First-principles data

Within DFT-PBE, SnGeO4 (100) (Pmn2_1, no. 31) (6.2 Å thin film) is found to have a surface energy per unit area of 1.09 J m⁻².
Experiment gives PdTe2 (P-3m1) a formation enthalpy of -75.75 kJ/mol (298.15 K, solution calorimetry). PdTe2 (Pa-3) was studied in DFT-PBE (remark: doubtful: it includes the strain energy of another functional's geometry), where its formation energy per atom equals -0.25 eV/atom.
In experiments on ScAuGe (P63mc), the volume is 18.34 Å³/atom (diffraction). ScAuGe (F-43m, no. 216) was studied in DFT-r2SCAN, where its atomic volume equals 20.2 Å3/atom.
GeSn2N4 (P2_1/m, no. 11) was studied in MACE-MPA-0 (machine-learned potential), where its compression modulus equals 139 GPa.
SiGe5C2 (P-42m, no. 111) was studied in DFT-PBE, where its a equals 5.126 Å and its c equals 5.248 Å.
Within HSE06@PBE, Ga2AlP3 (11-20) (P3m1, no. 156) (5.8 Å thin film) is found to have a calculated VBM–CBM gap of 1.09 eV.
Within DFT-PBE, TiW4 (100) (C2/m, no. 12) (6.5 Å thin film) is found to have an electron work function of 4.36 eV.
Within DFT-PBE, a neutral Si-on-C antisite in Si2CGe (Cm, no. 8) (+2% biaxial strain in the (10-10) plane of the ordered structure, 32-atom supercell, referenced to the pure elements) is found to have a formation energy of -1.15 eV.
Within DFT-r2SCAN, a (001) film of VB (about 9 Å thick) is found to have an electronic DOS in a window of about ±0.2 eV centered on the Fermi energy of 0.405 states/eV per atom.
Within DFT-PBEsol, BST50 (Cm, no. 8) is found to have a formation energy per atom of -3.24 eV/atom.
As measured, PbS (Fm-3m) has a volume of 25.86 Å³/atom (120 K, diffraction). rocksalt lead sulfide was studied in WC, where its atomic volume equals 25.7 Å3/atom.
ZrTiS2Se2 (P-3m1, no. 164) was studied in DFT (LDA), where its electronic DOS in a window of about ±0.4 eV centered on the Fermi energy equals 0.221 states/eV per atom, its shear modulus (VRH average) equals 35.34 GPa, its Young's modulus (Voigt–Reuss–Hill average) equals 85.65 GPa, its elastic tensor component C11 equals 137.5 GPa, its elastic tensor component C12 equals 30.29 GPa and its elastic tensor component C13 equals 16.81 GPa.
InGaAlN3 (P2_1, no. 4) was studied in r²SCAN+D3(BJ) (remark: doubtful: it includes the strain energy of another functional's geometry), where its formation energy per atom equals -0.81 eV/atom.
Within DFT-PBE, Fe4Ni (110) (I4/m, no. 87) (9.0 Å thin film) is found to have a surface energy per unit area of 2.61 J m⁻².
The (11-20) surface of RuNiGe4 (R-3m) (6.1 Å film) was studied in DFT-r2SCAN, where its calculated VBM–CBM gap equals 0.00 eV.
In experiments on AlSb (F-43m), the band gap is 1.6 eV (sphalerite, 298 K). Within HSE06@PBE, zincblende aluminum antimonide is found to have a calculated VBM–CBM gap of 1.78 eV.
Within DFT-HSE06, TlAlPAs (P3m1, no. 156) is found to have a calculated lowest direct band-gap energy E_dir of 0.396 eV.
Zn4S3Se (010) (Cm, no. 8) (3.9 Å thin film) was studied in r²SCAN+rVV10, where its conduction band minimum below the vacuum level equals 3.17 eV.
CaFCl (P6_3/mmc, no. 194) was studied in PBE+D3(BJ) (remark: doubtful: it includes the strain energy of another functional's geometry), where its formation energy per atom equals -3.36 eV/atom.
A vanadium-for-Ti substitution (4-fold site) in zirconium titanate (Cm, no. 8) (V doping level: 25%) was studied in DFT-PBEsol, where its net spin magnetic moment per cell equals 1 μB.
Within DFT-PBE, chalcopyrite zinc silicon phosphide (110) (17.2 Å thin film) is found to have an ionization energy of 5.53 eV.
HfTiGe2Si2 (110) (F222, no. 22) (4.4 Å thin film) was studied in DFT (LDA), where its electronic DOS in a window of about ±0.2 eV centered on the Fermi energy equals 0.606 states/eV per atom.
Within DFT-r2SCAN, a sheet of arsenic triselenide is found to have a conduction band minimum below the vacuum level of 4.50 eV.
Ru2IrNi2Al5 (P4mm, no. 99) was studied in DFT-PBE (remark: doubtful: it includes the strain energy of another functional's geometry), where its formation energy per atom equals -0.70 eV/atom.
Within DFT (LDA), a neutral Si vacancy (site 3 of 3) in Pb3GeSi3C5 (P3m1) (36-atom cell) is found to have a net spin magnetic moment per cell of 0.000 μB and a highest spin magnetic moment among all atomic sites of 0.000 μB.
Within DFT-PBEsol, the (100) surface of LaAgOS (P4/nmm) (4.1 Å film) is found to have a calculated lowest direct band-gap energy E_dir of 1.589 eV.
Within MACE-MPA-0 (machine-learned potential), AgAuCd2Sb2 (R3m, no. 160) is found to have an elastic tensor component C44 of 11.19 GPa, a Hill-averaged Poisson ratio of 0.426, a longitudinal acoustic velocity (polycrystalline average) of 2.963 km/s, a transverse sound velocity v_t of the polycrystalline aggregate of 1.066 km/s and an elastic-constant Debye temperature T_D of 123.8 K.
Within DFT-PBE, a neutral Li vacancy (6-fold site) in Li3As (P6/mmm) (32-atom cell) is found to have an average outward displacement of the defect's nearest neighbors of -0.094 Å and a largest displacement of a host atom of 0.288 Å.
As measured, undoped GaN (zincblende, F-43m) has a band gap of 3.3 eV (0 K, direct). S substituting for N in zinc-blende GaN (F-43m) (1 in 16) was studied in DFT-PBEsol, where its calculated maximum gap around the Fermi energy equals 1.443 eV and its calculated energy separation between the highest filled and lowest empty states equals 0.000 eV.
LaIrSi3 (I4mm, no. 107) was studied in optB86b-vdW, where its electronic DOS in a window of about ±0.4 eV centered on the Fermi energy equals 0.322 states/eV per atom.
Within DFT-r2SCAN, 4H-Ge (P63/mmc) is found to have a calculated lowest direct band-gap energy E_dir of 0.267 eV.
A Se-for-S substitution (site 1 of 4) in Ta3NbS8 (Pmm2, no. 25) (site fraction 1/16) was studied in PBE+D3(BJ), where its substitution energy equals 0.51 eV.